Calculated properties

At the PBEsol level, a neutral W vacancy in hexagonal WSi2 in P6222 (27-atom cell, W-rich) shows a formation energy of 2.20 eV. According to r²SCAN, PtRuGeSi in No. 4 has a lattice parameter a of 4.776 Å, a unit cell dimension b of 4.814 Å, a lattice constant c of 4.903 Å, a crystallographic density D_x of 11.71 g/cc, a mean nearest-neighbour (NN) spacing of 2.529 Å and a conventional-cell β of 92.66 deg. According to SevenNet-0 (machine-learned potential), Ni at the Cu position in CuMgAs in No. 129 (1 of 8 replaced) has a ΔE_sub of -0.43 eV. At the PBEsol level, a SC16 aluminium arsenide(001) slab (3.5 Å slab) shows a calculated lowest direct bandgap of 2.095 eV. Experimentally, bulk AlAs (zincblende, F-43m) has a smallest direct gap of 3.03 eV (300 K, excitonic gap, high impurity content, photoluminescence). At the PBE level, a rutile germanium(IV) oxide(001) slab in No. 136 (5.8 Å slab) shows an ionization potential (IP) of 8.05 eV. At the r2SCAN+D3(BJ) level, an α-lanthanum carbide(001) slab (16.3 Å slab) shows a work function of 3.98 eV. According to vdW-DF-cx, a neutral In vacancy defect (next to 1 Ga and 3 Se) in Ga₂In₂S₃Se in No. 156 (32 atoms/cell) (remark: doubtful: the moment doesn't fit the electron count, so bands are partly filled on this k-mesh) has a M_tot per cell of 0.682 μB and a largest atomic spin magnetic moment of 0.201 μB. According to MS2, B at the C position in 3C-carborundum (1 of 27 replaced) (remark: doubtful: the moment doesn't fit the electron count, so bands are partly filled on this k-mesh) has a calculated widest gap in the density of states around E_F of 1.251 eV and a calculated HOMO-LUMO energy gap ΔE_HL of 0.000 eV. As measured, undoped SiC (cubic, F-43m) has a band gap of 2.42 eV. According to r²SCAN, B at the N position (next to 2 Hf and 4 Zr) in ZrHf₃N₄ in No. 123 (1 of 16 replaced) has a lattice parameter a of 3.215 Å, a lattice constant c of 9.111 Å, a ⟨d_NN⟩ (dopant site, 6-fold coordination) of 2.267 Å and a ΔV/V (per-atom volumes) of 1.249 %. According to LDA, Hg at the In position (site 2 of 5) in In₅As₃Sb₂ in No. 8 (6.67% Hg-doped) has a calculated HOMO-LUMO energy gap ΔE_HL of 0.000 eV. At the PBEsol level, a W₂Ta(001) slab in No. 69 (20.2 Å slab) shows a work function of 4.92 eV. At the r²SCAN level, pyrite-type platinum dibismuthide in No. 205 (remark: doubtful) shows a near-Fermi-level density of states (DOS, window half-width ≈ 0.4 eV) of 0.303 states/eV per atom. According to PBEsol, CdAsP in No. 24 has a B_0 of 48 GPa. According to PBEsol, a MoZrN₂(11-20) slab in No. 187 (8.9 Å slab) has a work function of 3.77 eV. At the rVV10 level, Se at the P position in VTiP₂Te₆ in No. 5 (25% Se-doped) shows a near-Fermi-level density of states (DOS, window half-width ≈ 0.4 eV) of 0.610 states/eV per atom, a spin polarization ratio near the Fermi energy of 24.24 %, a M_tot per cell of 3.643 μB and a largest atomic spin magnetic moment of 1.841 μB. At the PBE+D3 level, a GaIn₂AsSb₂(010) slab in No. 44 (13.5 Å slab) shows a work function of 4.39 eV. At the HSE06@PBE level, a 2D sheet of boron monoarsenide (BAs) in No. 156 (3-layer) shows an ionization potential (IP) of 5.17 eV. At the PBE level, a Hf₂CO(10-10) slab in No. 166 (5.6 Å slab) shows a mean nearest-neighbour (NN) spacing of 2.116 Å, an extent of the slab's atomic coordinates along the surface normal of 4.625 Å and a smallest interatomic separation of 2.071 Å. At the r2SCAN+D3(BJ) level, W₃NbSe₈ in No. 25 shows a ΔE_f of -0.70 eV/atom. According to SevenNet-l3i5 (machine-learned potential), a neutral Se-on-S antisite defect in Al₄TeSe₂S in No. 156 (32-atom supercell, referenced to the pure elements) (remark: doubtful: it includes the strain energy of another functional's geometry) has a formation energy of 0.29 eV. At the PBE level, the (100) surface plane of tin monophosphide (SnP) in No. 107 (11.6 Å slab) (remark: doubtful) shows a near-Fermi-level density of states (DOS, window half-width ≈ 0.2 eV) of 0.301 states/eV per atom. According to HSE06@PBE, an orthorhombic zinc monoantimonide(001) slab in No. 61 (12.3 Å slab) has an ionization potential (IP) of 4.84 eV. According to PET-MAD-S 1.6 (machine-learned potential), Ge2BiSbTe5 in Cm (remark: doubtful: the cell and its end members may not have kept one structure) has an excess enthalpy over a mechanical mixture of Cm Ge₂Bi₂Te₅ and Cm Ge₂Sb₂Te₅ of 0.523 meV per atom. According to LDA, CsAlO2 in Fd-3m has a lattice parameter a of 8.045 Å. In the lab, CsAlO2 (Fd-3m) shows a = 8.098 Å (diffraction).